Computed values

* AlSiSe3 (space group P-31m): DD-RSH-CAM with spin-orbit coupling calculated bandgap 2.80 eV
* K5AuI4 (space group I4/mmm): r2SCAN+rVV10 calculated bandgap 3.33 eV
* Mg4Te3Se (space group P-4m2): HSE06 calculated bandgap 3.03 eV
* AgGe2Te3 (space group C2/m): HSE06 calculated bandgap 0.00 eV
* KLiP2O6 (space group C2/c): HSE06 calculated bandgap 7.31 eV
* NaBi3O4Cl2 (space group Amm2): HSE06 calculated bandgap 3.49 eV; vs lab value: NaBi3O4Cl2 (alloy, I4/mmm): band gap 3.04 eV (UV-vis diffuse reflectance)
* Ag2HgSnTeS3 (space group Cm): HSEsol calculated bandgap 0.61 eV
* SrVTeO6 (space group P312): r2SCAN calculated bandgap 0.86 eV
* CaFe2O4-type strontium yttrium oxide: HSE06 calculated bandgap 5.33 eV; vs lab value: band gap 6.1 eV (vacuum-ultraviolet reflectance)
* BiNi2InO6 (space group R3): r2SCAN+U calculated bandgap 0.69 eV
* Ba2Cr2Ti4O13 (space group C2/m): HSE06 calculated bandgap 3.61 eV
* Ag2ZnSnS4 (space group I-42m): an optimally tuned hybrid with spin-orbit coupling calculated bandgap 1.61 eV
* Cd2Zn2Te3S (space group C2): HSE06 calculated bandgap 1.81 eV
* gamma-magnesium orthogermanate: HSE06 calculated bandgap 5.28 eV; vs lab value: Mg2GeO4 (spinel, Fd-3m): optical gap 5.1 eV (film, spectroscopic ellipsometry)
* HgAlSbTe (space group R3m): HSE06 calculated bandgap 0.96 eV
* MgCdTe2 (space group P-4m2): DD-r2SCANH with spin-orbit coupling calculated bandgap 2.60 eV